First-principles data

formula  space group  system  theory  remark  result  measured
CaSn2O5  C2/c  -  mBJ  -  conduction-band effective mass 0.41 m_0  -
LiSeAsS  Cm  -  PET-OMat-S (machine-learned potential)  -  formation energy per atom -0.6 eV atom⁻¹  -
hexaiodobenzene (periodobenzene)  -  -0.75% equibiaxial strain in (001)  rVV10  -  atomic volume 25 Å³ per atom  unstrained C6I6 (P21/c): volume 25.07 Å³/atom (100 K, diffraction)
HfTi$_2$Cr$_2$N$_5$  No. 166  -  r²SCAN  not the ground state; doubtful  spin polarization ratio near the Fermi energy -22.03 %  -
C$_2$H$_9$N$_4$S$_4$P  No. 9  -  rVV10  -  atomic volume 13 Å³ per atom  -
Ag2CuAl2  I4/mmm  on the lattice of Ag2CuIn2  PBEsol  -  electronic DOS in a window of about ±0.2 eV centered on the Fermi energy 0.367 states/eV per atom  -
BaPbSc4O8  F-43m  -  r²SCAN  -  formation energy per atom -3.3 eV atom⁻¹  -
Cs3KPd2H4  Amm2  on the lattice of Cs3RbPd2H4  HSE06  -  calculated E$_{gap}$ 1.7 eV  -
Ca2CuFeO3Se  P4/nmm  -  PBEsol  -  unit-cell parameter a 3.802 Å; unit cell dimension c 15.18 Å; calculated density 4.941 g/cc; average distance from each atom to its closest neighbor 2.152 Å  a = 3.861, c = 15.303 Å (powder XRD)
Ni$_3$Fe$_2$Co$_3$  No. 6  -  PBEsol  doubtful  angle between the a and c axes of the conventional cell 90.01 deg  -
VRuCoGa  P4mm  -  HSE06  -  magnetic moment per atom 0.3 μB per atom  VRuCoGa (alloy, Pm-3m): saturation moment per atom 0.21 μB (5 K, VSM magnetisation isotherm up to 40 kOe)
MnGa$_2$Al$_6$  No. 189  -1% [0001] uniaxial strain  mBEEF  -  electronic DOS in a window of about ±0.2 eV centered on the Fermi energy 0.287 states/eV per atom; strain energy 0.079 meV per atom; stress along the uniaxial loading direction (positive for tension) -0.911 GPa  -